Formula & Space group & Case & experiment & Functional & Remark & Result \\
\hline
CrN₅NbW₃ & #156 & -1.5% biaxial strain in the (0001) plane, other dimensions held & - & GGA-PBE & - & mean nearest-neighbor separation 2.141 Å; d_min(W–first shell) 2.142 Å; longest W–X distance (X = first-shell neighbor) 2.211 Å \\
yttrium orthoniobate & #14 & -1% biaxial strain in the (100) plane & unstrained YNbO4 (C2/c): volume = 12.36 Å³/atom (diffraction) & GGA-PBEsol & - & V/N 12.8 A^3/atom \\
Hg₂SSe & #8 & +1.6% biaxial strain in the (010) plane & - & GGA-PBEsol & - & strain energy per atom 3.061 meV per atom; avg. in-plane stress (+ = tension) 1.153 GPa \\
C₂Li₂MgO₆ & #148 & - & - & GGA-PBEsol & without LO-TO splitting & highest phonon wavenumber at q = 0 (without LO–TO splitting) 1432 cm⁻¹ \\
boron monophosphide & #166 & - & BP (F-43m): volume = 11.68 Å³/atom (diffraction) & PBE+D3 & - & V/N 11.6 A^3/atom \\
SnTa₃ & #221 & - & SnTa3 (A15, Pm-3n): band gap = 0 eV (a metal, no gap) & GGA-PBE & - & computed band gap 0.00 eV \\
NaSr3BiO6 & R-3c & -1.2% uniaxial strain along [1-100] & - & GGA-PBE & - & effective mass of electrons 0.45 m0 \\
AlGaIn₂S₆ & #8 & +2% biaxial strain in the (010) plane & - & GGA-PBEsol & - & computed minimum direct band gap 1.514 eV \\
Ga3AlO6 & R32 & R32 order with 50% unlike pairs & Al0.5Ga1.5O3 (alloy, monoclinic beta, C2/m): band gap = 5.15 eV (film, XPS energy loss onset) & revPBE & - & computed band gap 3.03 eV \\
CN₅Ti₆ & #10 & +1.12% shear strain between [010] and [100] & - & GGA-PBEsol & - & mean nearest-neighbor separation 2.098 Å; d_min(Ti–first shell) 2.091 Å; longest Ti–X distance (X = first-shell neighbor) 2.132 Å \\
rhombohedral perovskite potassium metaniobate & - & -0.8% biaxial strain in the (0001) plane & unstrained KNbO3 (P4mm): volume = 12.98 Å³/atom (diffraction) & DFT-LDA & - & V/N 12.3 A^3/atom \\
Ga3AlB2N6 & Cm & at 4 GPa & - & GGA-PBEsol & - & effective mass of electrons 0.41 m0 \\
stannous sulfide & - & freestanding sheet & - & GGA-PBEsol & doubtful & effective mass of electrons 0.14 m0 \\
CdSSeZn & #156 & +1.2% uniaxial strain along [0001] & - & DFT-LDA & - & harmonic mean of the directional hole effective masses 0.197 m0; strain energy per atom 0.940 meV per atom; uniaxial stress (+ tensile, − compressive) 1.150 GPa \\
FeMnNi₉Pt & #99 & -0.8% biaxial strain in the (110) plane & - & GGA-PBEsol & - & DOS within ~0.4 eV of EF 1.102 states/eV per atom; spin polarization near EF -36.93 %; maximum site-projected spin moment 3.100 μ_B; strain energy per atom 2.239 meV per atom; avg. in-plane stress (+ = tension) -3.595 GPa \\
L10 TiGa & P4/mmm & -1.2% biaxial strain in the (001) plane & - & GGA-PBE & - & V/N 15.6 A^3/atom \\
AlInLi₂Te₄ & #82 & - & - & GGA-PBEsol & - & V/N 31.0 A^3/atom \\
In4ClSe2S & Cm & - & - & GGA-PBE & - & computed band gap 0.00 eV \\
HfS₄Zr & #164 & -1.6% uniaxial strain along [1-100] & - & LDA (VWN) & - & computed band gap 0.52 eV \\
2H-elemental silicon & - & - & Si (Fd-3m): smallest direct gap = 3.3 eV (approximate direct optical transition threshold) & GGA-PBE & - & computed minimum direct band gap 0.980 eV \\
Ba₂O₉V₃ & #4 & - & - & r²SCAN & - & magnetic moment 0.07 μB per atom \\
monostrontium ruthenate & #221 & on the lattice of SrFeO3 & unstrained SrRuO3 (Pnma): ordered moment = 1.4 μB (for Ru, neutron powder diffraction) & GGA-PBEsol & - & spin polarization near EF 7.50 %; maximum site-projected spin moment 0.582 μ_B \\
HfTaNbSi6 & P2 & - & - & PW91 & doubtful: it includes the strain energy of another functional's geometry & formation enthalpy -0.49 eV/atom \\
CoPt2NiSi4 & Pm & -3% biaxial strain in the (010) plane & - & WC & doubtful: the average over energy may be far from the value at the Fermi level itself, and can even change the other way & DOS within ~0.2 eV of EF 0.286 states/eV per atom \\
Bi₂Na & #227 & - & - & GGA-PBEsol & doubtful & DOS within ~0.2 eV of EF 0.628 states/eV per atom \\
KNa7B4O10 & P1 & - & - & GGA-PBE & - & calculated density 2.472 g cm⁻³; mean nearest-neighbor separation 1.743 Å; a 6.377 Å; b-axis length 6.801 Å; c lattice constant 6.889 Å; ⟨d⟩ from the K site to its 4 NNs 2.661 Å \\
beta-PbO2 & P42/mnm & -1% uniaxial strain along [001] & unstrained PbO2 (P42/mnm): volume = 13.88 Å³/atom (diffraction) & PW91 & - & V/N 15.3 A^3/atom \\
TiMoN2 & P-3m1 & - & - & MACE-MPA-0 (machine-learned potential) & - & formation enthalpy -0.96 eV/atom \\
InAlO3 & R32 & - & - & MACE-MPA-0 (machine-learned potential) & - & elastic stiffness c44 79.93 GPa; Poisson's ratio from the Hill-averaged bulk and shear moduli 0.299; vL (polycrystal) 7.198 km s⁻¹; polycrystalline transverse sound velocity 3.855 km s⁻¹; elastic-constant Debye temperature TD 579.1 K \\
Ir₅La & #191 & - & volume = 17.63 Å³/atom (diffraction) & r²SCAN+SOC & - & V/N 17.8 A^3/atom \\
Tl2NiF5 & Cmcm & - & - & PBE+U & - & formation enthalpy -2.05 eV/atom \\
chromium germanium tritelluride & - & freestanding sheet & - & RPBE & - & electron affinity (EA) 4.47 eV \\